First-principles data

HfInPd₂ [P4/mmm]; r²SCAN; formation enthalpy -0.67 eV per atom
Br₆CeCsRb [P3̄1c]; r2SCAN+rVV10; formation enthalpy -1.88 eV per atom
Al₃SiSr₂ [R3̄m]; r²SCAN; formation enthalpy -0.29 eV per atom
Fe₃SiTi₂ [P6₃/mmc]; r²SCAN; formation enthalpy -0.49 eV per atom [experimental value: Fe3SiTi2 (alloy, P63/mmc): formation enthalpy = -335.4 kJ/mol, or -0.5794 eV/atom (isoperibolic calorimetry)]
1T-TaTe₂ [P3̄m1]; r2SCAN+rVV10; formation enthalpy -0.39 eV per atom
Ba2HgCdPb2 [P3m1]; r²SCAN; formation enthalpy -0.63 eV per atom
NbRu₄Ti₅ [P4/mmm]; r²SCAN; formation enthalpy -0.66 eV per atom
O₇Ti₂Tl₂ [C2/m]; r²SCAN; formation enthalpy -2.12 eV per atom